Simulation summary

indium aluminum nitride (InAl2N3) [P3m1] was studied in PBEsol+D3, where its theoretical minimum direct band gap equals 0.722 eV.
Within r²SCAN, ZnAg2SiS4 [I-42m] is found to have a mean atomic volume of 20.7 Å3/atom.
La2Au2MgSn [P3m1] was studied in PET-OMat-S (machine-learned potential), where its lowest zone-center optical phonon frequency (negative if imaginary) equals 50.11 1/cm.
InGa2AlO6 [Cm] (+3% uniaxial strain along [010], other dimensions held) was studied in HSE06@PBE, where its theoretical minimum direct band gap equals 3.834 eV.
rubidium niobium selenide (RbNbSe3) [Amm2] was studied in GGA-PBEsol (remark: doubtful), where its Voigt–Reuss–Hill shear modulus equals 12.39 GPa, its Hill Young's modulus EH equals 33.04 GPa, its isotropic Poisson ratio (VRH) equals 0.334, its longitudinal sound speed in the polycrystalline material equals 3.123 km/s, its transverse sound velocity vt of the polycrystalline aggregate equals 1.561 km/s and its elastic Debye temperature θD equals 173.5 K.
Within PET-OMAD-S (machine-learned potential), In8PAs6Sb [Pmm2] is found to have a formation energy per atom of -0.17 eV atom⁻¹.
GaAlO3 [R3m] (+1% biaxial strain in the (0001) plane) was studied in GGA-PBEsol, where its me* equals 0.30 m_e.
barium germanide (BaGe) [Cmcm] (uniaxial strain ε = -2% along [100]) was studied in GGA-PBE, where its unit-cell parameter a equals 4.994 angstrom, its unit-cell parameter b equals 12.35 angstrom, its lattice constant c equals 4.363 angstrom, its theoretical density equals 5.184 g/cm^3, its average nearest-neighbor distance equals 3.063 angstrom and its shortest Ge–X distance (X in the first shell) equals 2.687 angstrom. Measurements on BaGe (Cmcm) find a = 5.057, b = 11.942, c = 4.299 Å (diffraction, on the paper's own axes).
Within r2SCAN+rVV10, InB2N3 [Fmm2] is found to have a mean atomic volume of 10.8 Å3/atom.
Zn2Pb4Se4TeS [Amm2] was studied in GGA-PBEsol, where its formation energy per atom equals -0.37 eV atom⁻¹.
Ge2SbGaTe5 [P3m1] (under biaxial strain of +3% in the (0001) plane, other dimensions fixed) was studied in rev-vdW-DF2 (remark: doubtful), where its electronic density of states near the Fermi level (within about 0.2 eV) equals 0.280 states/eV per atom.
Hg2SeTe [P-4m2] (+1.8% shear strain between [110] and [001]) was studied in Stillinger-Weber (force field) (remark: without LO-TO splitting), where its ω_max(Γ) equals 205 1/cm.
Within PET-MAD-S 1.6+D3(BJ) (machine-learned potential), Sb2S3 [Pnma] is found to have a mean atomic volume of 24.5 Å3/atom. In experiments on it, the volume is 24.37 Å³/atom (diffraction).
Within rev-vdW-DF2, intermetallic Ti2WAl5 [Pmm2] is found to have an electronic density of states near the Fermi level (within about 0.2 eV) of 0.570 states/eV per atom.
SnMgSSe [Pmm2] was studied in PET-OMAD-S (machine-learned potential), where its formation energy per atom equals -0.81 eV atom⁻¹.
vanadium aluminum oxide (VAlO3) [R3c] (FM) was studied in r²SCAN (remark: doubtful: it includes the strain energy of another functional's geometry), where its formation energy per atom equals -2.88 eV atom⁻¹.